Calculated properties

HSE06 gives chalcopyrite CuAlSe2 (I-42d) a calculated E$_{g}$ of 2.3 eV. Measurements on CuAlSe2 (I-42d) find a band gap of 2.7 eV. r2SCAN+rVV10 predicts that Rb$_{2}$TiBr$_{6}$ (Fm$\bar{3}$m, no. 225) has a bulk modulus K of 18 GPa. HSE06 predicts that Sr$_{2}$SbI (R$\bar{3}$m, no. 166) has a calculated E$_{g}$ of 1.7 eV. r²SCAN predicts that NiAs-type RhBi (P63/mmc) has a cell volume per atom of 21 Å³/atom. As measured, it has a volume of 20.55 Å³/atom (diffraction). r2SCAN+rVV10 predicts that Ba$_{2}$BiI (R$\bar{3}$m, no. 166) has a density of 5.50 g/cm³, an energy relative to competing phases of -15 meV per atom and a cohesive energy of 3.70 eV per atom. r²SCAN gives wurtzite-derived Mg$_{2}$PN$_{3}$ (remark: without LO-TO splitting) a highest phonon wavenumber at q = 0 (without LO–TO splitting) of 1002 cm⁻¹. r2SCAN+rVV10 gives vacancy-ordered double perovskite Cs$_{2}$SnCl$_{6}$ a shear modulus G of 9 GPa and a modulus of elasticity of 22 GPa. r2SCAN+rVV10 predicts that cubic K2SnCl6 (Fm-3m) has a shear modulus G of 10.2 GPa and a modulus of elasticity of 26.2 GPa.